First-principles data

We ran r²SCAN on Cs2P2SO5 (Imm2, No. 44) and found that its volume per atom is 23.8 Å^3/atom.
We ran PBEsol on GaSnIO6 (P312) and found that its volume per atom is 13.4 Å^3/atom.
Experiment gives AgBaP (P63/mmc) a volume of 25.76 Å³/atom (diffraction). We ran vdW-DF2 on AgBaP (I4_1md, No. 109) and found that its volume per atom is 28.9 Å^3/atom.
We ran rev-vdW-DF2 on InPdCa2 (P4/mmm, No. 123) and found that its volume per atom is 24.8 Å^3/atom.
We ran PBEsol on Ga3InAs3N (Pm, No. 6) (+3.6% [001] uniaxial strain) and found that its volume per atom is 20.9 Å^3/atom.
We ran AM05 on CdSr2Sb2 (Cmc2_1, No. 36) (-0.5% [001] uniaxial strain) and found that its volume per atom is 33.0 Å^3/atom.
We ran PBEsol on AgAlSnSe4 (I-4) and found that its volume per atom is 26.2 Å^3/atom.
When AlGaAs2 (P3m1, No. 156) (+1.5% equibiaxial strain in (0001)) is calculated with CHGNet 0.3.0 (machine-learned potential), the volume per atom is 24.0 Å^3/atom.